Calculated properties

We ran DFT (LDA) on Sc4InN5 (R-3m) (-1% uniaxial strain along [11-20]) (remark: doubtful: the gap is so narrow that the bands may be inverted) and found that its hole effective mass (harmonic mean over directions) is 0.378 m0.

When KLaO6Ti2 (P4/mmm, No. 123) (started as Amm2) is calculated with DFT-PBEsol, the cell parameter a is 3.887 Å, the unit-cell edge length c is 7.804 Å, the ρ_calc is 5.208 g/cm³, the mean nearest-neighbour (NN) spacing is 2.092 Å and the shortest Ti nearest-neighbor distance is 1.903 Å.

When CuIn2Al3O8 (Cm) (+1.6% biaxial strain in the (001) plane, other dimensions held) is calculated with SevenNet-l3i5 (machine-learned potential), the E_strain is 6.141 meV/atom and the average in-plane stress (σ_xx + σ_yy)/2 (tensile > 0) is 5.253 GPa.

When cubic BaZrO3 (Pm-3m) (+2% biaxial strain in the (110) plane) is calculated with MACE-MPA-0+D3(BJ) (machine-learned potential), the mean atomic volume is 15.6 A^3/atom. Experiment gives unstrained BaZrO3 (Pm-3m) a volume of 14.73 Å³/atom (diffraction).

When FeMnO3 (R3c, No. 161) (at 6 GPa) is calculated with PBE+U, the calculated band-gap energy is 0.00 eV.

When F6MnRb3 (I4/mmm, No. 139) is calculated with PET-OMat-S (machine-learned potential), the mean atomic volume is 20.1 A^3/atom.

When Co3Ni3Sn2 (Pmm2, No. 25) is calculated with PET-OMat-S (machine-learned potential), the mean atomic volume is 13.0 A^3/atom.

We ran r2SCAN+D3(BJ) on Mg2SiO4 (P-3m1) and found that its calculated band-gap energy is 5.72 eV. In experiments on Mg2SiO4 (forsterite, Pnma), the band gap is 8.4 eV (single crystal).

We ran GLLB-SC on SnPtS4 (C2/m) (+3% biaxial strain in the (001) plane) and found that its CBM effective mass is 0.47 m0.

When GaInP2 (P3m1, No. 156) (+2% uniaxial strain along [11-20]) is calculated with DFT-PBEsol, the mean atomic volume is 22.9 A^3/atom.

We ran DFT-PBE on corundum (Al2O3) and found that its mean atomic volume is 8.8 A^3/atom. In experiments on it, the volume is 8.48 Å³/atom (diffraction).

When CsCu2Cl3 (Cmcm) (on the lattice of CsCu2Br3) is calculated with DFT-PBE (remark: doubtful), the hole effective mass (harmonic mean over directions) is 5.135 m0.

We ran MACE-MPA-0 (machine-learned potential) on InN2Sc (P3m1, No. 156) (remark: without LO-TO splitting) and found that its top zone-centre optical mode is 509 cm⁻¹.

When FH2La (P6/mmm, No. 191) (+2% uniaxial strain along [11-20]) is calculated with PET-OMAD-S (machine-learned potential), the E_strain is 1.464 meV/atom and the stress along the uniaxial loading direction (positive for tension) is 1.409 GPa.

When GePtRuSi (P2_1, No. 4) is calculated with DFT-r2SCAN, the ρ_calc is 11.73 g/cm³, the mean nearest-neighbour (NN) spacing is 2.514 Å, the cell parameter a is 4.829 Å, the cell parameter along the b axis is 4.798 Å, the unit-cell edge length c is 4.849 Å and the lattice parameter β (conventional cell) is 91.03 degrees.

We ran GFN1-xTB (tight binding) on Al5As2P3 (R3m, No. 160) (+4.5% biaxial strain in the (0001) plane) and found that its mean atomic volume is 22.9 A^3/atom.

We ran CHGNet 0.3.0 (machine-learned potential) on rhombohedral BaTiO3 (R3m) (at 12 GPa) and found that its mean atomic volume is 12.4 A^3/atom. In the lab, BaTiO3 (R3m) at ambient pressure shows a volume of 12.84 Å³/atom (diffraction).

We ran DFT (LDA) on CuKO3Y (Imm2, No. 44) (remark: doubtful: it includes the strain energy of another functional's geometry) and found that its E_f is -2.23 eV atom⁻¹.

When LaMnNaO4 (P4/nmm, No. 129) is calculated with DFT-r2SCAN, the calculated gap between occupied and unoccupied bands at the sampled k-points (may overestimate the band gap, reported as 0 below 0.1 eV) is 0.33 eV.

We ran RPBE on Rb2ClI (R-3m) and found that its E_f is -1.75 eV atom⁻¹.

When BaHf2O6Sr (P4/mmm, No. 123) is calculated with DFT-PBE, the mean atomic volume is 14.5 A^3/atom.

When In5P3Sb2 (I-4m2) is calculated with DFT-r2SCAN, the calculated band-gap energy is 0.19 eV.

We ran DFT (LDA) on N2SnZn (R-3m, No. 166) and found that its calculated band-gap energy is 0.73 eV.

When Br2F2Sn (Cmmm, No. 65) is calculated with r2SCAN+D3(BJ) (remark: without LO-TO splitting), the top zone-centre optical mode is 433 cm⁻¹.